Calculated properties

crystal	symmetry	system	experimental value	functional	remark	result
NiB	Cmcm	(001) surface, 8.9 Å film	-	DFT-LDA	doubtful: it includes the strain energy of another functional's geometry	surface energy 2.99 J/m²
ordered Zr$_{0.5}$Ti$_{0.5}$Si(100) slab	Pmn2$_1$	7.4 Å film	-	DFT-LDA	-	work function 3.98 eV
eta-AuSn4	Ccce	-	-	r2SCAN+rVV10	-	density of states within about 0.4 eV of the Fermi level 0.372 states/eV per atom
TiPBr	P3m1	sheet, 2 layers	-	r2SCAN+D3(BJ)	doubtful	electron affinity 4.13 eV
Mg$_6$SeTe$_5$	P-3m1	-	-	DFT-LDA	doubtful: it includes the strain energy of another functional's geometry	formation energy -0.85 eV per atom
Ga$_5$AlAs$_6$	P1	-	-	DFT (PBEsol)	-	calculated widest gap near the Fermi level 0.554 eV; calculated gap between filled and empty levels 0.554 eV
TaNbCN	P3	neutral missing Nb atom (6-fold site), 36-atom cell	-	DFT (PBE)	-	density of states within about 0.4 eV of the Fermi level 0.405 states/eV per atom
FeSi-type AlPt	-	-	-	DFT (PBEsol)	doubtful	density of states within about 0.4 eV of the Fermi level 0.166 states/eV per atom
RuNiSi4	C2/m	(100) surface, 18.8 Å film	-	DFT (PBE)	-	density of states within about 0.2 eV of the Fermi level 0.336 states/eV per atom
AgCdSb(110) slab	F-43m	9.3 Å film	-	DFT (PBE)	-	calculated band gap 0.00 eV
zinc-blende ZnS	F-43m	(110) surface, 3.8 Å film	electron affinity = 3.8 eV ((110) face, photoemission ionisation energy minus band gap)	HSE06@PBE	-	electron affinity 2.95 eV
ordered Zr$_{0.5}$Ti$_{0.5}$S$_2$	P-3m1	neutral missing Ti atom, 24-atom cell	-	SCAN	doubtful: the moment doesn't fit the electron count, so bands are partly filled on this k-mesh	net spin moment of the cell 2.32 μB; largest spin moment on one atom 0.301 μB
PdNi$_2$	P-3m1	-	-	DFT (PBEsol)	-	lattice constant a 2.600 Å; lattice constant c 6.161 Å; density 10.30 g/cm³; mean distance to the nearest neighbour 2.475 Å; shortest distance between two atoms 2.412 Å
NiAs-type CrTe	P63/mmc	-	a = 3.997, c = 6.222 Å (NiAs-type hexagonal)	r2SCAN meta-GGA	-	lattice constant a 4.127 Å; lattice constant c 6.439 Å
ordered Al$_{0.5}$In$_{1.5}$S$_3$	R3	-	-	DFT (PBEsol)	-	formation energy -0.71 eV per atom
ordered W$_{0.5}$Mo$_{0.5}$N	P6$_3$/mmc	-	-	LAK	-	density of states within about 0.4 eV of the Fermi level 0.320 states/eV per atom
CdTe(110) slab	-	7.0 Å film	-	PW91	doubtful: it includes the strain energy of another functional's geometry	surface energy 0.22 J/m²
HfNb$_8$N$_9$	C2	middle pair	-	vdW-DF-cx	doubtful: it includes the strain energy of another functional's geometry	interaction energy of the pair (negative for attraction) 0.060 eV
K(111) slab	Im-3m	21.4 Å film	K (Im-3m): mean surface energy = 0.12 J/m²	PET-OMAD-S (machine-learned potential)	-	surface energy 0.11 J/m²
Ti2Mo5	C2/m	(100) surface, 9.8 Å film	-	DFT-LDA	-	work function 4.01 eV
In$_2$CTe(11-20) slab	R3m	6.0 Å film	-	PBE+D4	-	ionization energy 4.64 eV
Sb$_2$S$_3$	R-3m	-	Sb2S3 (orthorhombic, Pnma): band gap = 1.7 eV (300 K)	HSEsol	-	calculated band gap 0.49 eV
SnSSe	P3m1	neutral S antisite on the Se site (site 2 of 2), 24-atom cell	-	PBE+D3(BJ)	-	mean outward shift of the defect site's first shell of neighbours -0.019 Å; largest shift of a host atom 0.021 Å
SnPS3	R-3	sheet, 1 layer	-	r2SCAN+rVV10	-	ionization energy 5.95 eV